Simulation summary

1. RbBiZnTe3 (space group Cmcm): hybrid DFT (HSE06) calculated minimum direct band gap 1.17 eV, calculated E_g^SOC 0.50 eV, ρ 5.69 g/cm3, formation energy with respect to competing phases 7 meV atom⁻¹
2. BeCdSi2P4 (space group I-4): hybrid DFT (HSE06) calculated minimum direct band gap 2.07 eV, calculated E_g^SOC 2.01 eV, ρ 3.32 g/cm3, formation energy with respect to competing phases 51 meV atom⁻¹
3. SnMgAsP (space group I2₁2₁2₁, #24): r2SCANh calculated minimum direct band gap 1.86 eV, calculated E_g^SOC 1.82 eV, ρ 3.96 g/cm3, formation energy with respect to competing phases 4 meV atom⁻¹
4. S (space group C2/c, #15): HSE06+D3 calculated minimum direct band gap 2.87 eV, ρ 2.23 g/cm3, formation energy with respect to competing phases 28 meV atom⁻¹; vs observed: S (α, orthorhombic, Fddd): density = 2 g/cm³
5. orthorhombic GeS (space group Pnma, #62): HSE06+D3 calculated minimum direct band gap 1.78 eV, ρ 4.10 g/cm3, formation energy with respect to competing phases -15 meV atom⁻¹; vs observed: smallest direct gap = 1.6 eV (single crystal, room-temperature absorption), density = 4.24 g/cm³ (orthorhombic, single crystal, calculated from X-ray cell)
6. TmOI (space group P4/nmm, #129): hybrid DFT (HSE06) (remark: 4f levels left out) calculated minimum direct band gap 4.64 eV
7. monoclinic WY₂O₆: DFT (r2SCAN) calculated minimum direct band gap 3.80 eV
8. Zn₄TeSe₂S (space group I-42m, #121): hybrid DFT (HSE06) calculated minimum direct band gap 2.33 eV, ρ 5.09 g/cm3, formation energy with respect to competing phases 22 meV atom⁻¹
9. HgCu₂SiSeS₃ (space group Cm, #8): hybrid DFT (HSE06) calculated minimum direct band gap 1.42 eV, calculated E_g^SOC 1.42 eV
10. Mo₃ThRb₂O₁₂ (space group C2/c, #15): r2SCANh calculated minimum direct band gap 4.91 eV, calculated E_g^SOC 4.90 eV, ρ 4.95 g/cm3, formation energy with respect to competing phases -6 meV atom⁻¹; vs observed: Mo3ThRb2O12 (monoclinic): density = 4.99 g/cm³ (single crystal)
11. TaLaCa₂O₆ (space group Pc, #7): hybrid DFT (HSE06) calculated minimum direct band gap 5.92 eV
12. Sc₄Sr₃O₉ (space group R3, #146): hybrid DFT (HSE06) calculated minimum direct band gap 5.40 eV
13. ordered CdTe₀.₅Se₀.₅ (space group R3m, #160): HSE06+D3 calculated minimum direct band gap 1.11 eV, ρ 5.87 g/cm3, formation energy with respect to competing phases 20 meV atom⁻¹
14. Sn₂CaP₂ (space group P6₃/mmc, #194): hybrid DFT (HSE06) calculated minimum direct band gap 1.62 eV
15. NbFeCa₂O₆ (space group P2₁/c, #14): hybrid DFT (HSE06) calculated minimum direct band gap 3.59 eV
16. PtMg₂O₄ (space group Imma, #74): hybrid DFT (HSE06) calculated minimum direct band gap 2.90 eV
17. Ca2InRuO6 (space group C2/m): hybrid DFT (HSE06) calculated minimum direct band gap 2.56 eV, calculated E_g^SOC 2.41 eV
18. Cd₂Ge₃O₈ (space group C2/m, #12): hybrid DFT (HSE06) calculated minimum direct band gap 3.68 eV
19. TiO(SO4) (space group Pna21): hybrid DFT (HSE06) calculated minimum direct band gap 4.21 eV
20. Mn₄Sb₂O₉ (space group P-3c1, #165): hybrid DFT (HSE06) calculated minimum direct band gap 2.24 eV
21. beta-PbO: HSE06+D3 calculated minimum direct band gap 3.20 eV, ρ 10.03 g/cm3, formation energy with respect to competing phases 10 meV atom⁻¹; vs observed: density = 9.64 g/cm³ (massicot (orthorhombic)); PbO (P4/nmm): smallest direct gap = 2.84 eV (300 K, optical absorption)
22. Lu₂Li₄O₅ (space group Cmmm, #65): hybrid DFT (HSE06) calculated minimum direct band gap 4.42 eV
23. YBe₂B₅O₁₁ (space group Pna2₁, #33): hybrid DFT (HSE06) calculated minimum direct band gap 7.26 eV, calculated E_g^SOC 7.25 eV
24. luzonite-type In₀.₂₅Ga₀.₇₅As: hybrid DFT (HSE06) calculated minimum direct band gap 1.00 eV; vs observed: In0.25Ga0.75As (alloy, F-43m): band gap = 1.18 eV (film, strained on GaAs, optical measurement)